Simulation summary

(001)-oriented N4 Sc4 Zr1 surface (space group I4/m)
functional: r2SCAN+rVV10
E_surf: 1.59 J/m2

Cd2 N1 Zr4 (space group Fd-3m)
functional: r2SCAN+rVV10
incompressibility: 133 GPa

(131)-oriented La2 O5 Sr2 surface (space group Cmcm)
functional: r2SCAN+rVV10
E_surf: 0.95 J/m2

Hg2 P4 Si1 Sn1 (space group I-4), interstitial Zn
functional: r2SCAN
remark: with one Sn atom pushed out of its site
single-Zn insertion potential: -0.90 V
change in cell volume induced by one extra zinc atom: 23.4 Å3

(10-11)-oriented As2 Cu4 Sr1 surface (space group R-3m)
functional: r2SCAN
work function: 3.78 eV

(10-14)-oriented Bi4 S1 Te5 surface (space group R-3m)
functional: r2SCAN+rVV10
E_surf: 0.52 J/m2

Fe2 Li4 Mn1 Ni3 O16 W2 (space group Cm)
functional: r2SCAN+U
total magnetic moment per atom: 0.04 Bohr magnetons per atom

Dy1 Hf4 N6 (space group C2/m), neutral N vacancy, N-rich conditions
functional: r2SCAN
defect formation energy: 3.89 eV

(130)-oriented As5 Sr8 Te1 surface (space group I-4)
functional: r2SCAN+rVV10
E_surf: 0.74 J/m2

Al2 As2 Ca1 O7 (space group R-3c)
functional: r2SCAN
atomic volume: 14.3 Å3/atom

Sr2RhZn (space group P21/m)
functional: r2SCAN
mass per unit volume: 5.04 g/cm^3
energy above the convex hull of competing phases: 36 meV per atom
crystal binding energy relative to isolated atoms: 2.96 eV/atom
Fermi-level density of states: 0.41 per eV per atom

Nb2BeSi (space group P21/m)
functional: r2SCAN
incompressibility: 190 GPa

ZrIrZn (space group Pnma)
functional: r2SCAN
incompressibility: 164 GPa

Cu5FeO8 (space group F-43m), (210) surface
functional: r2SCAN+U+rVV10
E_surf: 1.29 J/m2

(100)-oriented Ca1 F6 Sn1 surface (space group Fm-3m)
functional: band alignment in G0W0 (on r2SCAN's bands)
IP (G0W0): 13.47 eV
G0W0 electron affinity of the most stable surface: 2.43 eV

Bi1 La1 S3 (space group Pnma)
functional: r2SCAN+rVV10
mass per unit volume: 5.83 g/cm^3
energy above the convex hull of competing phases: 34 meV per atom
crystal binding energy relative to isolated atoms: 4.67 eV/atom

6H-SiC (space group P63mc), Cr on Si's site
functional: r2SCAN, against HSE06's band edges
donor ionisation energy (EC − ED): 2.39 eV
acceptor ionization energy: 2.64 eV
trap depth of the deepest defect level, relative to the nearest band edge: 0.52 eV

P2 Ti1 (space group Pnma), interstitial He
functional: r2SCAN
change in total magnetization of the cell upon insertion of one He atom: 0.00 μB

Al6 C3 N2 (space group R-3m)
functional: r2SCAN
elongation of the equilibrium morphology: 1
flatness of the equilibrium crystal habit: 1.2
Wulff area fraction of the main facet family: 56 %
mean surface energy of the equilibrium morphology: 1.41 J/m2
formation energy of a 5-nanometer particle: -0.492 eV/atom

Fe5Sn7 (space group I4mm), (110) surface
functional: r2SCAN
E_surf: 0.76 J/m2

(320)-oriented Be1 Mg1 Se2 surface (space group Pna21)
functional: r2SCAN
E_surf: 0.46 J/m2

Ag4 Ba3 Sn4 (space group Immm)
functional: r2SCAN+rVV10
heat of formation: -0.51 eV/atom

(20-1)-oriented P2 S8 Zn3 surface (space group C2)
functional: r2SCAN
E_surf: 0.21 J/m2

K2Pb2O3 (space group I213)
functional: r2SCAN+rVV10
atomic volume: 20.8 Å3/atom
measured: volume = 21.31 Å³/atom (diffraction)